Simulation summary

Q: What does DFT (LDA) give for a nanosheet of boron nitride (P-6m2, no. 187) (3-layer slab)?
A: The CBM depth below vacuum is 1.8 eV.
Experiment gives BN (cubic, F-43m) an electron affinity of -0.3 eV.

Q: What does DFT (PBEsol) give for Zn substituting for In (site 1 of 4) in In2GaAlAs2P2 (P1) (1 in 8)?
A: The substitutional energy is 0.3 eV.

Task: estimate the DFT (PBE) result for neutral antisite As on the P sublattice (site 2 of 3) in ordered InP0.6As0.2Sb0.2 (Cm, no. 8) (simulation box of 30 atoms).
Answer: average nearest-neighbor outward relaxation at the defect site 0.064 Å and largest displacement magnitude among host-lattice atoms 0.066 Å

Task: estimate the DFT (PBEsol) result for CuPt-ordered In0.5Ga0.5Sb.
Answer: unit cell dimension a 4.465 Å, unit-cell edge length c 21.94 Å, mass per unit volume 5.628 g/cm3, nearest-neighbor distance averaged over all atoms 2.693 Å and minimum atomic pair distance r_min 2.646 Å

Q: What does DFT (PBE) give for a neutral B-site vacancy in CsBe2BO3F2 (R32, no. 155) (simulation box of 36 atoms)?
A: The calculated maximum bandgap in the neighbourhood of the Fermi energy is 4.617 eV and the calculated E_LUMO − E_HOMO is 0.000 eV.
As measured, undoped CsBe2BO3F2 (R32) has an optical gap of 8.23 eV (UV absorption edge).

Task: estimate the DFT (PBE) result for a nanosheet of HAlO2.
Answer: ionization potential (IP) 5.6 eV

Task: estimate the r2SCAN+SOC result for the (0 0 1) surface plane of rock-salt zirconium mononitride (9.1 Å thick).
Answer: density of electronic states g(E) within roughly 0.2 eV on either side of the Fermi level 0.467 states/eV per atom

Q: What does HSE06@PBE give for BiSbSeTe2 (R3m) (remark: doubtful: the gap is so narrow that the bands may be crossed or inverted)?
A: The calculated VBM–CBM gap is 0.0 eV.

Q: What does PET-OMat-S (machine-learned potential) give for the (1 1 1) surface plane of L12 TaCo3 (8.3 Å thick)?
A: The surface energy is 2.4 J m⁻².

Q: What does DFT (PBE) give for a neutral Mo-site vacancy in ordered W0.5Mo0.5O3 (P4mm, no. 99) (simulation box of 32 atoms) (remark: doubtful: the moment doesn't fit the electron count, so bands are partly filled on this k-mesh)?
A: The calculated maximum bandgap in the neighbourhood of the Fermi energy is 0.906 eV and the calculated E_LUMO − E_HOMO is 0.000 eV.

Q: What does DFT (PBEsol) give for the (010) surface of SiO2 (Cc) (4.4 Å film) (remark: doubtful: it includes the strain energy of another functional's geometry)?
A: The surface energy is 0.5 J m⁻².
Experimentally, SiO2 (amorphous) has a mean surface energy of 0.259 J/m² (296 K, surface in air, HF solution calorimetry).

Task: estimate the rSCAN result for a neutral O-site vacancy (site 6 of 6) in ordered Hf0.75Zr0.25O2 (Pmm2, no. 25) (supercell size: 24 atoms, reference: pure elements) (remark: doubtful: it includes the strain energy of another functional's geometry).
Answer: formation enthalpy 6.8 eV

Q: What does DFT (PBEsol) give for the (110) surface of Fe2PtPd (Pmmm) (6.5 Å film)?
A: The net magnetization is 1.7 μ_B/atom.

Q: What does DFT (PBEsol) give for GaVC2 (P63mc, no. 186)?
A: The CBM effective mass is 0.82 m₀.

Q: What does DFT (PBEsol) give for the (110) surface of Cu (Fm-3m) (9.0 Å film)?
A: The density of electronic states g(E) within roughly 0.2 eV on either side of the Fermi level is 0.352 states/eV per atom.

Q: What does DFT (r2SCAN) give for the (001) surface of rutile ZnF2 (P42/mnm) (6.3 Å film)?
A: The surface energy is 0.8 J m⁻².

Q: What does HSE06@PBE give for the (1 0 0) surface plane of K3AuGe4 (Pmmn, no. 59) (16.4 Å thick)?
A: The calculated minimum vertical band gap is 0.703 eV.

Q: What does hybrid DFT (HSE06) give for a neutral Te-site vacancy (6-fold site) in a sheet of SnSb2Te4 (simulation box of 28 atoms)?
A: The calculated E_LUMO − E_HOMO is 0.151 eV.

Q: What does DFT (PBEsol) give for Hg replacing Al (site 4 of 5) in TiMoAl10 (P312, no. 149) (1 of 30 replaced) (remark: doubtful)?
A: The density of electronic states g(E) within roughly 0.4 eV on either side of the Fermi level is 0.520 states/eV per atom.

Task: estimate the WC result for the (11-20) surface plane of ordered CdSe0.5Te0.5 (P3m1, no. 156) (4.5 Å thick) (remark: doubtful: it includes the strain energy of another functional's geometry).
Answer: surface energy 0.2 J m⁻²

Q: What does DFT (PBE) give for the (1 1 1) surface plane of indium metal (Im-3m, no. 229) (6.6 Å thick)?
A: The surface energy is 0.3 J m⁻².
In experiments on In (I4/mmm), the mean surface energy is 0.63 J/m² (generally measured just below the melting point).

Q: What does PET-OMat-S (machine-learned potential) give for Ti2CrN3 (Immm, no. 71) (remark: without LO-TO splitting)?
A: The highest-frequency Γ mode without LO–TO splitting is 578 1/cm.

Task: estimate the DFT (PBE) result for a neutral Os-site vacancy in Ta2VOs (Fm-3m, no. 225) (simulation box of 32 atoms).
Answer: average nearest-neighbor outward relaxation at the defect site -0.069 Å and largest displacement magnitude among host-lattice atoms 0.069 Å

Q: What does PBE+D3(BJ) give for a nanosheet of Re3Se4Cl (P-1, no. 2) (2-layer slab)?
A: The CBM depth below vacuum is 5.2 eV.

Task: estimate the DFT (PBEsol) result for the (1 1 0) surface plane of B2 RuTi (Pm-3m, no. 221) (8.6 Å thick).
Answer: surface energy 2.8 J m⁻²

Q: What does DFT (PBE) give for Pb replacing As in Au3AsS3 (R3c, no. 161) (1 of 4 replaced) (remark: doubtful: it includes the strain energy of another functional's geometry)?
A: The substitutional energy is -0.1 eV.

Task: estimate the DFT (PBE) result for Al replacing Zn (site 2 of 2) in Mg4Zn3O7 (R-3m, no. 166) (11.1% Al-doped).
Answer: unit cell dimension a 3.038 Å, unit-cell edge length c 52.05 Å, mean dopant–neighbour distance over the 6 closest atoms 1.973 Å and relative change in volume per atom 0.518 %

Q: What does r2SCAN0 give for ordered MoS1.5Se0.5 (P3m1, no. 156)?
A: The calculated maximum bandgap in the neighbourhood of the Fermi energy is 2.033 eV and the calculated E_LUMO − E_HOMO is 2.033 eV.
In the lab, MoS1.5Se0.5 (alloy, P63/mmc) shows an optical gap of 1.79 eV (1 layer, photoluminescence).

Task: estimate the HSE06+D3(BJ) result for AgP2BiSe6 (P21, no. 4).
Answer: calculated VBM–CBM gap 2.5 eV
Measurements on AgP2BiSe6 (R-3) find a band gap of 1.6 eV (an indirect gap, at 20 K, by optical transmission, on a thin flake).

Q: What does PBE+D4 give for K5BaSrSb3 (I-4m2, no. 119)?
A: The ΔE_f is -0.5 eV atom⁻¹.

Q: What does DFT (PBEsol) give for the (0 0 1) surface plane of nickel monoxide (Fm-3m, no. 225) (6.1 Å thick) (remark: doubtful)?
A: The density of electronic states g(E) within roughly 0.2 eV on either side of the Fermi level is 0.954 states/eV per atom.

Q: What does DFT (LDA) give for the (100) surface of GeSiO4 (P-421m) (8.7 Å film)?
A: The ionization potential (IP) is 8.5 eV.